{"compound": "Si2Se", "space_group": "#63", "method": "r²SCAN+D4", "formation energy [eV atom⁻¹]": -0.2}
{"compound": "NaYSe2O6", "space_group": "#33", "method": "r²SCAN", "mean atomic volume [A^3/atom]": 15, "lab value": "volume = 14.68 Å³/atom (diffraction)"}